Compound & Symmetry & Case & Method & Result & measured \\
\hline
orthorhombic P14 Sn1 Zn1 & Pnma & +3% uniaxial strain along [010] & optB88-vdW & theoretical direct band gap 1.186 eV & unstrained P14 Sn1 Zn1 (Pnma): band gap = 1.6 eV \\
Sn6H16O4P2 & P-1 & +0.75% biaxial strain in the (100) plane & HSE06+D3 & theoretical direct band gap 3.672 eV; hole conductivity effective mass (directional harmonic mean) 1.368 m_0; energy difference ΔE with respect to the unstrained lattice 0.022 meV atom⁻¹; mean in-plane normal stress in the tension-positive convention 0.176 GPa & - \\
trigonal Al1 In1 Sb2 & P3m1 & - & HSE & theoretical direct band gap 1.085 eV; hole conductivity effective mass (directional harmonic mean) 0.153 m_0 & - \\
trigonal S1 Se2 Te1 W2 & P3m1 & +0.8% biaxial strain in the (0001) plane & HLE17 & theoretical direct band gap 0.507 eV & - \\
monoclinic Lu3 O14 Ta2 Y3 & C2 & - & HSE & theoretical direct band gap 5.251 eV & - \\
C2H6Hg & P21/c & - & GW (G0W0@HSE06) & theoretical direct band gap 6.609 eV & - \\
monoclinic O & C2/m & - & r²SCAN & theoretical direct band gap 1.321 eV & - \\
rhombohedral Al3 In5 P4 Sb4 & R3m & +1.6% biaxial strain in the (0001) plane, other dimensions held & HSEsol & theoretical direct band gap 0.178 eV; energy difference ΔE with respect to the unstrained lattice 6.465 meV atom⁻¹; mean in-plane normal stress in the tension-positive convention 2.272 GPa & - \\
Cs2SnF6 & Fm-3m & - & vdW-DF-cx & theoretical direct band gap 5.832 eV & - \\
C20H14P2O2 & P-1 & - & HISS & theoretical direct band gap 2.185 eV & - \\
Ge-III & - & -0.5% biaxial strain in the (001) plane & HSE & theoretical direct band gap 1.048 eV & - \\
tetragonal Ag5 Br4 F1 & I4/mmm & - & B3LYP & theoretical direct band gap 2.656 eV & - \\